Calculated properties

HSE06 gives SrPbCu2Sb2 (P-3m1) a near-Fermi-level density of states (DOS, window half-width ≈ 0.2 eV) of 0.080 states/eV per atom, a GH of 30.97 GPa, an E_Hill of 77.73 GPa, an elastic modulus C11 of 112.8 GPa, an elastic modulus C12 of 41.57 GPa and an elastic modulus C13 of 31.66 GPa.
PBEsol predicts that CuAu-ordered AlGaN2 (P-4m2) has a CBM effective mass of 0.25 mₑ.
MS-PBEl predicts that La3AsS2 (Immm) has a formation enthalpy of -2.02 eV atom⁻¹.
PBEsol predicts that VPd (Pmma) (+0.75% uniaxial strain along [100]) has a lowest zone-center optical phonon frequency (negative if imaginary) of 79.14 cm-1.
r²SCAN predicts that Al3P2As (Imm2) has an average volume per atom of 21.2 Å3/atom.
optB88-vdW gives Ga2AgSc3 (P4/mmm) a near-Fermi-level density of states (DOS, window half-width ≈ 0.2 eV) of 0.717 states/eV per atom.
PBEsol+DMFT gives Zr2Co2Ag (Immm) (-1.5% biaxial strain in the (001) plane) a computed electronic band gap of 0.00 eV.
optB88-vdW gives Zr6CSb (R-3) (cell parameters taken from Ti6CSb) a near-Fermi-level density of states (DOS, window half-width ≈ 0.2 eV) of 0.782 states/eV per atom.
GW (G0W0@r2SCAN) gives Na8Se3S (Pm-3m) a computed electronic band gap of 3.98 eV.
Experiment gives SO3 (Pna21) a volume of 14.49 Å³/atom (diffraction). PBEsol gives SO3 (Pnma) (remark: doubtful) an average volume per atom of 10.8 Å3/atom.
SevenNet-l3i5 (machine-learned potential) gives CrVO2 (R-3m) (cell parameters taken from VMoO2) a lowest zone-center optical phonon frequency (negative if imaginary) of -159.7 cm-1.
r2SCAN+D3(BJ) gives CuAlTe2 (Pm) (remark: doubtful) a CBM effective mass of 0.50 mₑ.
OFR2 gives FeB-type LaSi (remark: doubtful: the cell isn't fully relaxed) a near-Fermi-level density of states (DOS, window half-width ≈ 0.2 eV) of 0.871 states/eV per atom.
When ZrCs2Cl6 (Fm-3m) is measured, the volume is 31.31 Å³/atom (diffraction). MS1 predicts that ZrCs2Cl6 (P-3m1) has an average volume per atom of 33.1 Å3/atom.
PBEsol predicts that AlZn2NO2 (Cmc21) has a hole effective mass mh* harmonically averaged over directions of 0.976 mₑ, a GH of 61.66 GPa, an E_Hill of 163.7 GPa, a Voigt-Reuss-Hill Poisson ratio ν_VRH of 0.327 and a longitudinal acoustic velocity (polycrystalline average) of 6.927 km/s.
PET-MAD-S 1.6 (machine-learned potential) gives NbTi2RuN4 (P3m1) (remark: without LO-TO splitting) a maximum zone-center phonon frequency (no LO-TO splitting) of 667 cm-1.